Simulation summary

Formula  Space group  Functional  Remark  Result  expt.
MgTe/InAs0.3125Sb0.6875 heterojunction grown on CdS0.1875Te0.8125(110)  -  HSE06+SOC  a layer has next to no gap  VBM of MgTe relative to InAs0.3125Sb0.6875 -1.40 eV; calculated band gap of MgTe 3.03 eV; calculated band gap of InAs0.3125Sb0.6875 -0.0900 eV  -
InP(111)B/Bi2Te2Se(0001) heterostructure  -  r2SCAN+rVV10 with HSE06 band edges  -  VBM of InP relative to Bi2Te2Se 0.441 eV; CBM of InP relative to Bi2Te2Se 1.53 eV  -
hexagonal GaN(0001)A contacted by DyH2(111)  -  r2SCAN+rVV10 with HSE06 band edges  this method failed a lab check: a barrier's change between two metals on one substrate; 4f levels left out  barrier height Φ_Bn 1.12 eV; barrier height Φ_Bp 2.08 eV  -
ZnC4H2O4·2H2O  #14  r2SCAN+rVV10  -  cell volume per atom 8.7 Å^3/atom  volume = 9.06 Å³/atom (298 K, diffraction)
ZrGeO4(001)/Sc4C3(100) stack  -  r2SCAN+rVV10  -  shortest distance across the interface 2.00 Å  -
LiI(100)/Si(110) stack, fit 2  -  r2SCAN+rVV10  -  interfacial work of separation 0.334 J/m²; shortest distance across the interface 2.58 Å; interface dipole -1.24 eV  -
AlAs0.8125Sb0.1875/AlAs0.6875Sb0.3125 heterojunction grown on AlAs0.8125Sb0.1875(110)  -  HSE06+SOC  -  CBM of AlAs0.6875Sb0.3125 relative to AlAs0.8125Sb0.1875 0.0363 eV; VBM of AlAs0.8125Sb0.1875 relative to AlAs0.6875Sb0.3125 -0.210 eV; calculated band gap of AlAs0.8125Sb0.1875 1.65 eV; calculated band gap of AlAs0.6875Sb0.3125 1.48 eV  -
In0.0625Ga0.9375As/GaAs0.75Sb0.25 heterojunction grown on GaAs(001)  -  HSE06+SOC  -  CBM of GaAs0.75Sb0.25 relative to In0.0625Ga0.9375As 0.101 eV; VBM of In0.0625Ga0.9375As relative to GaAs0.75Sb0.25 -0.351 eV; calculated band gap of In0.0625Ga0.9375As 1.19 eV; calculated band gap of GaAs0.75Sb0.25 0.941 eV  -